First-principles data

Mg3WO6 (R3) was studied in r²SCAN, where its E_f equals -2.8 eV/atom.
Mn16NiRh15Si16 (Cm) was studied in r²SCAN, where its max. atomic moment equals 3.77 Bohr magnetons, its μ_0M_s equals 1.07 T, its absolute spin polarisation at the Fermi level equals 17 % and its lowest energy among non-FM spin configurations, referenced to FM equals 22 meV per magnetic atom.
Within r²SCAN, the (1-21) surface of Ba8Sr7CaBi8In8O48 (P1) (remark: may be polar) is found to have a γ_surf of 1.2 J/m².
Within r²SCAN, AlTi3N4 (Pm-3m) is found to have a shear modulus of 201 GPa and an elastic modulus of 489 GPa.
Within optB86b-vdW, GeSi7 (P-43m) is found to have a net spin moment of 0.0 Bohr magnetons per atom.
the (10-1) SrPt2As2 surface (P2_1/c) was studied in r2SCAN+rVV10, where its work function equals 4.2 eV.
CaMg8Zn3Te12 (P1) was studied in DD-r2SCANH with spin-orbit coupling, where its calculated energy gap equals 3.3 eV.
Within r2SCAN+rVV10, Hf3SiO8 (I-42m) is found to have a D_calc of 9.13 g/cm³, an energy above the convex hull of competing phases of 49 meV per atom and an atomization energy per atom of 7.61 eV/atom.
NiRhAs6 (Pmmn) was studied in r²SCAN (remark: 56% if the elements aren't told apart), where its area fraction of the dominant facet family in the Wulff shape equals 21 %.
Within r2SCAN+U+rVV10, LuCu6O8 (Fm-3m) (remark: the magnetic order is undecided) is found to have a max. atomic moment of 0.63 Bohr magnetons, a μ_0M_s of 0.06 T and a lowest energy among non-FM spin configurations, referenced to FM of -33 meV per magnetic atom.
Within r²SCAN, LiPt6Zn2 (P4_2/mnm) is found to have a net spin moment of 0.0 Bohr magnetons per atom.
Within r2SCAN+rVV10, without spin-orbit coupling, averaged at 300 K, over all directions, ilmenite NaBiO3 (R-3) is found to have an avg. m_h* of 11.49 mₑ.
Within r²SCAN, NbMnB3 (Cmcm) is found to have a net spin moment of 0.0 Bohr magnetons per atom.
NaTmW2O8 (P2/c) was studied in r²SCAN, where its bulk modulus B equals 102 GPa.
In experiments on Ba2In2O5 (Ima2), the volume is 16.97 Å³/atom (diffraction). Within HSE, Ba2In2O5 (Pbam) is found to have a cell volume per atom of 16 A^3/atom.
Within r²SCAN, CuTaO3 (C2/m) is found to have an electron polaron level depth (E_CBM − ε_pol) of 0.56 eV, an energy gain on self-trapping of an excess electron of 0.25 eV and a depth of the self-trapped electron level on Ta of 0.56 eV.
TiWB (Fmmm) was studied in r²SCAN, where its cell volume per atom equals 12 A^3/atom.
Within HSE, Bi7NbAs8S24 (P1) is found to have a calculated energy gap of 1.2 eV.
the (103) LaCdO surface (P4/nmm) was studied in r²SCAN, where its γ_surf equals 0.7 J/m².
Experimentally, Si2ON2 (sinoite, Cmc21) has a density of 2.84 g/cm³ (calculated density). Within r²SCAN, Si2ON2 (Cmc2_1) (ISPIN = 1) is found to have a D_calc of 2.81 g/cm³ and an atomization energy per atom of 6.17 eV/atom.
Within r2SCAN+rVV10, the (10-11) Ir3AsSe7 surface (R3) (remark: may be polar) is found to have a γ_surf of 1.2 J/m².
An interstitial Pt atom (Pt_{i}) in SnWO4 (Pnna) was studied in the study of a defect (r2SCAN, against HSE06's band edges), where its defect formation enthalpy at mid-gap E_F under the growth conditions most favourable to the defect equals 3.51 eV and its interstitial formation energy at mid-gap (elemental reference) equals 2.20 eV.
Zn8In7BP8S8 (R3m) (no spin) was studied in B3LYP, where its D_calc equals 4.18 g/cm³.
Within r²SCAN, Fe5Ir7 (Cmmm) is found to have a max. atomic moment of 3.06 Bohr magnetons, a μ_0M_s of 0.16 T, an absolute spin polarisation at the Fermi level of 8 % and a lowest energy among non-FM spin configurations, referenced to FM of -64 meV per magnetic atom.
The (120) surface of orthorhombic MgSiN2 (Pna21) was studied in r²SCAN, where its γ_surf equals 2.3 J/m².
Ni7SnGe12O32 (Cm) was studied in r2SCAN+U, where its D_calc equals 5.79 g/cm³ and its energy above the convex hull of competing phases equals 121 meV per atom.
Within r2SCAN+rVV10, Ca3MoO6 (P2_1/c) is found to have a D_calc of 4.10 g/cm³, an energy above the convex hull of competing phases of 0 meV per atom and an atomization energy per atom of 5.95 eV/atom.
InI2Br (P1) was studied in r2SCAN+rVV10, where its D_calc equals 5.07 g/cm³, its energy above the convex hull of competing phases equals 8 meV per atom and its atomization energy per atom equals 2.50 eV/atom.
Within HSE, Ag4SiO4 (P4_2/n) is found to have a calculated energy gap of 1.9 eV.
YZrN2 (R-3m) was studied in r²SCAN, where its D_calc equals 6.58 g/cm³, its energy above the convex hull of competing phases equals -8 meV per atom and its DOS(E_F) equals 0.23 per eV per atom.
Nb3Be2B2 (Immm) was studied in r²SCAN, where its bulk modulus B equals 228 GPa.
Within r2SCAN+rVV10, against HSE06's band edges, an interstitial Na atom (Na_{i}) in AsS (Pbcn) is found to have a donor ionization energy of 0.31 eV, an acceptor transition level relative to the valence band maximum of 0.90 eV and a deepest defect level measured from the nearest band edge of 0.31 eV.